Crystal	Space group	System	Method	Volume per atom [Å3/atom]	lab value
BaCaHf2O6 (barium calcium hafnium oxide)	P4/mmm	-	SevenNet-l3i5 (machine-learned potential)	14.3	-
CrW3C2N2	Fmm2	+1.2% biaxial strain in the (001) plane	DFT-r2SCAN	10.0	-
cubic GeSe	-	-	DFT-r2SCAN	22.2	GeSe (Pnma): volume = 22.57 Å³/atom (diffraction)
alpha-Si3N4	P31c	-	DFT-PBEsol	10.6	volume = 10.49 Å³/atom (diffraction)
TaNbN2	P-6m2	P-6m2 order with 25% unlike pairs	DFT-PBE	10.7	-
Ta3WN4 (tantalum tungsten nitride)	Imm2	-	DFT-PBEsol	10.5	-
Sn4S5Se2Te	Cm	+1.5% biaxial strain in the (001) plane	PET-MAD-S 1.6 (machine-learned potential)	26.4	-
WMoSSe3	P3m1	-0.8% [11-20] uniaxial strain	PBE+D3(BJ)	19.1	-